Computed values

Formula & Symmetry & Case & measured & Theory & Result \\
\hline
AgInAl$_{4}$Te$_{8}$ & C2 & - & - & Meep, on r2SCAN with the gap of HSE06 & WGP extinction ratio at 193 nm 21.4 dB; transmission of the wire grid at 193 nm 31 % \\
SrSiO3 & P-1 & temperature: 300 & - & HSE06 & c-axis lattice thermal conductivity at 300 K from the Boltzmann transport equation with HSE06 2.00 W/m·K \\
tetragonal YOF & P4/nmm & - & YOF (R-3m): band gap 7.2 eV (powder) & HSE06 & computed band gap 6.64 eV \\
Ba$_{3}$In$_{2}$O$_{5}$Cl$_{2}$ & I4/mmm & - & volume 18.64 Å³/atom (diffraction) & r2SCAN+rVV10 & V/N 18.6 Å3/atom \\